Computed values

Lu₂Sc₂InGa₂N₇ in Imm2, orthorhombic
functional: PBEsol
mean atomic volume: 11.5 Å³ per atom

Ag₄Cu₃Sn₃ in Amm2, orthorhombic, P = 10 GPa
functional: PBEsol
a: 4.575 Å
unit cell dimension b: 2.936 Å
cell length c: 23.98 Å
density: 10.08 g cm⁻³
mean nearest-neighbor separation: 2.699 Å
mean bond length between the Sn site and its 12 nearest neighbours: 2.870 Å

Pt3B in Pnma
functional: WC
calculated band gap: 0.00 eV

PbCaH₄ in Pmn2₁, orthorhombic
functional: GLLB-SC
calculated band gap: 0.84 eV

TaWMoN₃ in P6̄m2, hexagonal
functional: PET-OMAD-S (machine-learned potential)
lowest optical phonon frequency at Γ (imaginary shown as negative): 55.65 cm^-1

ordered Sn₀.₅Si₀.₅O₂ in P2, monoclinic, uniaxially strained by +2% along [010], zero transverse strain
functional: r²SCAN
me*: 0.49 m0

ordered Sb₂Se₁.₅Te₁.₅, two-dimensional (2D) nanosheet, +4.5% equibiaxial in-plane strain
functional: HSE06@PBE
remark: doubtful
ionization energy: 5.44 eV

Re₃FeAs₁₀ in P1̄, triclinic
functional: PBE
highest spin moment of any atom: 0.950 Bohr magnetons

RbBr in P6₃/mmc, hexagonal
functional: GW (G0W0@PBE)
calculated smallest valence-to-conduction band gap at the same k-point: 6.704 eV
measured: RbBr (rock salt, Fm-3m): band gap = 7.2 eV (mostly low-temperature values)

ordered Sn₀.₂₅Si₀.₇₅O₂ in R3m, rhombohedral
functional: MACE-MPA-0+D3(BJ) (machine-learned potential)
mean atomic volume: 19.6 Å³ per atom

SiSn in Imm2, -2% uniaxial strain along [100]
functional: PBEsol
mean atomic volume: 26.6 Å³ per atom

Rb5AgSe3 in P-62m
functional: PBE
mean atomic volume: 42.6 Å³ per atom

Ga4N in P-43m
functional: LDA
mean atomic volume: 15.4 Å³ per atom

YTiZr₂ in P3m1, trigonal, ε_biax = -0.5% in the (0001) plane
functional: PBE
density of states N(E) averaged over approximately EF ± 0.4 eV: 1.315 states/eV per atom
strain energy: 0.458 meV/atom
average in-plane stress (σxx + σyy)/2 (tensile > 0): -0.655 GPa

2H-BaMnO₃ in P6₃/mmc, hexagonal, collinear AFM, moments changing sign from one (0001) plane to the next
functional: PBEsol
highest spin moment of any atom: 2.389 Bohr magnetons
ΔE vs. FM start: -282.7 meV per Mn atom
measured: BaMnO3 (P63/mmc): ordered moment = 1.31 μB (for Mn, 1.7 K, neutron powder diffraction)

CaCu2Ge2 in I4/mmm
functional: PET-OMAD-S (machine-learned potential)
mean atomic volume: 16.9 Å³ per atom

CsCaIBr₂ in P4/mmm, tetragonal
functional: PBE
polycrystalline shear modulus in the Voigt-Reuss-Hill approximation: 9.50 GPa
VRH Young's modulus: 24.18 GPa
elastic stiffness constant C11: 39.64 GPa
elastic stiffness constant C12: 10.00 GPa
elastic stiffness constant C13: 6.88 GPa

Rb₂PbO₃ in Cmcm, orthorhombic
functional: SevenNet-0 (machine-learned potential)
lowest optical phonon frequency at Γ (imaginary shown as negative): -66.82 cm^-1

BiS₃ in R3m, rhombohedral
functional: PBEsol
ΔHf: 0.15 eV per atom

ordered BaZr₀.₅Ti₀.₅O₃ in P4/mmm, tetragonal, -2% axial strain in the [110] direction
functional: MACE-MPA-0 (machine-learned potential)
mean atomic volume: 14.2 Å³ per atom

WSn₂ in P6₂22, hexagonal
functional: HSE03
calculated smallest valence-to-conduction band gap at the same k-point: 0.722 eV

CdAl₂CGe in P3m1, trigonal, fixed ZnAl₂CGe cell
functional: PBE
remark: doubtful
mean nearest-neighbor separation: 2.291 Å
mean bond length between the Cd site and its 15 nearest neighbours: 3.226 Å

ordered In₀.₂₅Ga₀.₂₅Al₀.₅N in Cm, monoclinic
functional: PBE
directionally averaged hole effective mass (harmonic mean): 0.534 m0

SnSi4CGe4 in Cm
functional: LDA
remark: doubtful: it includes the strain energy of another functional's geometry
ΔHf: 0.22 eV per atom